Computed values

Compound  Symmetry  System  Theory  Remark  Total magnetic moment per atom [Bohr magnetons per atom]  expt.
Mn2PtGe  P4/mmm  -2.4% uniaxial strain along [100]  optB86b-vdW+SOC  -  1.51  -
MgMnO3  R-3  -  LDA  not the ground state  0.60  -
FeB  Cmcm  shear strain of +6.75% between the [100] and [001] directions  LDA  -  0.68  FeB (Pnma): net moment = 0.55 μB/atom (from magnetic isotherms, on a polycrystal)
ordered Mn2FeGe0.5Si0.5  P-4m2  under 16 GPa pressure  LDA  doubtful  0.51  -
Ti2Co3Al  Cmmm  -  rSCAN  -  0.33  -
YTiAu2Ge2  P3m1  -  PBEsol  -  0.16  -
antiperovskite Mn3PtN  Pm-3m  -  BEEF-vdW  not the ground state  2.02  -
VCu3  Pm-3m  fixed VIr3 cell  HISS  -  0.87  -
TaVAu10  Imm2  -  LDA  not the ground state  0.08  -
ZrVAs2  P63mc  -  r²SCAN+D3(BJ)  not the ground state  0.55  -
Co4MnFe3  Im-3m  -  PBEsol  -  2.26  -
HfV2S4Se2  P-3m1  fixed HfZr2S4Se2 cell  r²SCAN+D3(BJ)  -  0.24  -